columbite FeNb2O6: calculated and measured properties

Band gap. Calculations give 2.00 eV with HSE06, 1.90 eV with r2SCAN+U and 0.33 eV with r²SCAN. Measurements give 2.08 eV (columbite, Fe2+ to Nb5+ charge transfer).

Volume. Calculations give 11.48 Å³/atom with HSE06, 11.39 Å³/atom with r²SCAN and 11.55 Å³/atom with r2SCAN+U. Experiment gives 11.47 Å³/atom (diffraction).